Simulation summary

Task: estimate the HSE06@PBE result for CsPbIClBr [Pmmm, #47].
Answer: calculated bandgap 1.91 eV

Q: What does optB88-vdW give for In₅GaPAs₅ [P3m1, #156]?
A: The calculated bandgap is 0.00 eV.

Q: What does PBE+D3 give for KAuO₂ [Cmcm, #63] (+1% uniaxial strain along [001])?
A: The calculated bandgap is 1.33 eV.

Task: estimate the PBEsol result for Ti₂Rh₅Cu₂Al₅ [P4mm, #99].
Answer: calculated bandgap 0.00 eV

Q: What does PBEsol give for Sb10Te3 [R-3m] (-1.5% biaxial strain in the (0001) plane)?
A: The calculated bandgap is 0.00 eV.

Q: What does HSE06 give for KRbH2 [P4/mmm]?
A: The calculated bandgap is 3.50 eV.

Task: estimate the PBEsol result for Hg₃Zn₅Se₈ [Pm, #6] (+2% biaxial strain in the (001) plane).
Answer: calculated bandgap 0.00 eV

Task: estimate the PBEsol result for Al3NPAs [P3m1] (+1% biaxial strain in the (0001) plane).
Answer: calculated bandgap 0.00 eV

Q: What does PBE give for TaV₃O₈ [Cmmm, #65] (+0.8% biaxial strain in the (100) plane)?
A: The calculated bandgap is 0.00 eV.

Q: What does LDA give for ScGe2SbTe5 [P3m1]?
A: The calculated bandgap is 0.42 eV.

Q: What does SCAN give for Hf₂TiVN₄ [Cmmm, #65] (+2% biaxial strain in the (001) plane, other dimensions held) (remark: doubtful)?
A: The calculated bandgap is 0.00 eV.

Q: What does HSE06@PBE give for In₃GaO₆ [R3, #146] (-1% biaxial strain in the (0001) plane)?
A: The calculated bandgap is 3.02 eV.

Q: What does vdW-DF2 give for AlGaPAs [Pmm2, #25]?
A: The calculated bandgap is 0.84 eV.

Task: estimate the PBEsol+SOC result for WP2 [P63/mmc].
Answer: calculated bandgap 0.00 eV
In the lab, WP2 (Cmc21) shows a band gap of 0 eV (a metal, no gap).

Task: estimate the HSE06 result for HgMg₅Se₂Te₄ [P3m1, #156].
Answer: calculated bandgap 1.40 eV

Q: What does PBEsol give for HfZr₂SiO₈ [Pmm2, #25] (on the lattice of HfZr2TiO8)?
A: The calculated bandgap is 1.43 eV.

Q: What does PBEsol give for SrPbF₄ [P4/mmm, #123]?
A: The calculated bandgap is 4.15 eV.

Q: What does HSE06@PBE give for Ga4Al3As7 [Cm] (Cm order with 43% unlike pairs)?
A: The calculated bandgap is 1.81 eV.

Q: What does HSE06@PBE give for Te₂MoO₉ [P3̄m1, #164] (at 15 GPa)?
A: The calculated bandgap is 2.68 eV.

Task: estimate the vdW-DF-C09 result for SnPtS₃Se [P3m1, #156].
Answer: calculated bandgap 0.38 eV

Task: estimate the PBEsol result for InAl₂As₃ [I4̄m2, #119].
Answer: calculated bandgap 0.99 eV

Q: What does PBEsol give for SnGeS₃Se [P1, #1] (+3% biaxial strain in the (001) plane, other dimensions held)?
A: The calculated bandgap is 1.82 eV.

Task: estimate the HSE06 result for VSnS4 [P3m1] (-0.75% biaxial strain in the (0001) plane).
Answer: calculated bandgap 0.37 eV

Q: What does PBE give for Sc₂FeSe₄ [Fd3̄m, #227]?
A: The calculated bandgap is 0.00 eV.